Calculated properties

monoclinic I₂STl₄ in C2/m by rev-vdW-DF2 => magnetic moment 0.00 Bohr magnetons per atom
cubic Cu₃N in Pm-3m by r2SCAN => theoretical density 6.26 g/cm³, E_hull (compound itself excluded from the hull) 242 meV atom⁻¹, energy of cohesion 3.88 eV per atom; vs experiment: density 5.84 g/cm³ (D0_9)
trigonal F₂MnNa₃O₃Rh in P3m1 by r²SCAN+U => theoretical density 4.45 g/cm³, E_hull (compound itself excluded from the hull) 53 meV atom⁻¹
SrTa2O6 in P-31m by r2SCAN => theoretical density 6.98 g/cm³, E_hull (compound itself excluded from the hull) 35 meV atom⁻¹, energy of cohesion 7.09 eV per atom
monoclinic Cr₂O₃ in C2/m by r²SCAN+U => cell volume per atom 9.9 A^3/atom; vs experiment: Cr2O3 (R-3c): volume 9.62 Å³/atom (diffraction)
hexagonal PRhSc in P-62m by PBE => cell volume per atom 15.2 A^3/atom
hexagonal B₂Co₃Pr in P6/mmm by PBE (remark: 4f moments left out) => magnetic moment 0.00 Bohr magnetons per atom
orthorhombic C₂HgN₂Pt in Pmn2₁ by r²SCAN+rVV10 => ΔH_f 0.41 eV per atom
trigonal Al₂MgS₄ in P3m1, without spin polarization by r2SCAN => ΔH_f -1.36 eV per atom
trigonal As₄Au₃La₃ in P-3m1 by r²SCAN+rVV10 => ΔH_f -1.06 eV per atom
rhombohedral AgCuF₆Li₂ in R-3 by r2SCAN => theoretical density 4.15 g/cm³, E_hull (compound itself excluded from the hull) 12 meV atom⁻¹, energy of cohesion 3.73 eV per atom
orthorhombic Cr₂H₆Ti in Immm, without spin polarization by r2SCAN => ΔH_f -0.07 eV per atom
triclinic Bi₃Na₇O₁₀ in P-1 by r2SCAN => cell volume per atom 13.2 A^3/atom
rhombohedral B₈La in R-3m by PBE => bulk modulus B 209 GPa
monoclinic C₂EuN₂S₂ in C2/c by r2SCAN => bulk modulus B 29 GPa
tetragonal F₉NiPd₂Rb₃ in P4/mmm by r²SCAN+U => theoretical density 5.11 g/cm³, E_hull (compound itself excluded from the hull) 9 meV atom⁻¹